compound	space group	case	theory	result	experimental value
CsCl-type caesium iodide	-	-	r²SCAN+rVV10	highest hole effective mass in any crystal direction 1.16 m₀; splitting between the top two valence bands at the VBM 0.89 eV; minimum energy separation to the next conduction band for states near the CBM 0.00 eV; smallest energy separation to the next band among states near the valence band maximum 0.00 eV; average effective mass of the heavier carrier 1.16 m₀; heavier-to-lighter carrier mean effective mass ratio 2.09	-
BaBi2MgO6	R3	-	HSE06	mean atomic volume 14.2 Å^3/atom	-
NaBeTaO4	Pnma	-	PBEsol	mass density 5.52 g/cc	-
monoclinic Zr2N2ICl	No. 12	-	r²SCAN+rVV10	electron density-of-states effective mass 1.93 m₀; electron effective mass in the lightest direction 0.54 m₀; maximum directional electron effective mass 13.54 m₀; vertical energy gap from the conduction band edge to the next band up 1.20 eV; density of states effective mass of holes mdh 2.78 m₀; lowest hole effective mass in any crystal direction 0.42 m₀	-
tetragonal dilithium cyanamide (Li2CN2)	No. 139	-	HSE06	computed smallest direct gap 4.92 eV	-
orthorhombic CdAlSbTe	No. 25	-	r2SCAN	ΔEf -0.40 eV atom⁻¹	-
orthorhombic Cs2CdZrSe4	No. 70	-	r2SCAN	mass density 2.93 g/cc; energy above the convex hull of competing phases 118 meV per atom; cohesive energy (E_coh) 3.58 eV atom⁻¹	-
triclinic Rb2TeI2Cl4	No. 2	gap: HSE06, wavelength: 589, thickness: 500	r²SCAN+rVV10 with independent particles and HSE06's gap, at 589 nm	refractive index at 589 nm (for photon energies below the direct gap) 2.44; optical birefringence at λ = 589 nm (provided ħω is below the direct bandgap) 0.842	-
monoclinic calcium metaniobate (CaNb2O6)	No. 12	-	PBE	static dielectric constant κ 16.6	CaNb2O6 (Pbcn): static permittivity 22.8 (298 K, component 11, at 5-500 kHz)
tetragonal ThRh2Ge2	No. 139	-	r2SCAN	ħω_p (minimum over directions) 3.25 eV; max. eigenvalue of the ωp tensor 4.59 eV; root mean square Fermi velocity 3.83 10⁵ m/s; resistivity × mean free path (ρλ) 14.8 10⁻¹⁶ Ω m²; ρλ figure of merit along the optimum axis 11.1 10⁻¹⁶ Ω m²; highest ρλ among the transport axes 17.9 10⁻¹⁶ Ω m²	-
tetragonal Na5LaW4O16	No. 88	nonmagnetic calculation	r2SCAN	ΔEf -2.52 eV atom⁻¹	-
Li2CaTeI2	R3m	-	r²SCAN+rVV10	computed Kane parameter Ep for the transition across the lowest direct bandgap 2.31 eV	-
monoclinic (CF4)(ClF3)	No. 8	-	HSE06	computed band gap Eg 4.79 eV	-
TlCu2TaS4	Ama2	-	HSE06	computed band gap Eg 2.56 eV	-
tetragonal LiCuI2	No. 122	-	PBEsol	mass density 4.68 g/cc	-
La2ReO5(CN)	Pm	-	r²SCAN+rVV10	mass density 6.71 g/cc; energy above the convex hull of competing phases 347 meV per atom; cohesive energy (E_coh) 6.47 eV atom⁻¹	-
tetragonal NbMo2Al	No. 131	wavelength: 633, thickness: 10	PBEsol	mean absorption cross section per unit volume of a small sphere in water at wavelengths from 700 to 1350 nm 3.5 μm² per μm³; imaginary part of the interband dielectric function averaged over 800–2500 nm 61.6	-
orthorhombic inverse perovskite Ca3SiO	No. 62	-	r²SCAN+rVV10	computed smallest direct gap 0.27 eV	band gap 0.87 eV (powder, diffuse reflectance)
MgHfBi	I4/mmm	-	r2SCAN	ΔEf -0.30 eV atom⁻¹	-
tetragonal LaMg4Pd2Pt2	No. 139	-	PBEsol	ΔEf -0.76 eV atom⁻¹	-
orthorhombic TaI2Cl2	No. 71	-	r²SCAN with independent particles and optB86b-vdW's gap	ε∞ (IPA) 6.79; polarization anisotropy of the absorption onset 0.17 eV	-
W2Te3O15	C2/c	-	r²SCAN, harmonic	mean force constant of Te (r2SCAN) 649 N/m	-
skutterudite rhodium triantimonide	-	-	r2SCAN	mean atomic volume 25.2 Å^3/atom	volume 24.59 Å³/atom (diffraction)
hexagonal Ti3Mo2Ga3H	No. 193	-	a learned potential, at 300 K with vibrations, on a structure that the potential relaxed and DFT didn't	vibrationally corrected equilibrium volume at 300 K (machine learning interatomic potential) 14.37 Å^3/atom	-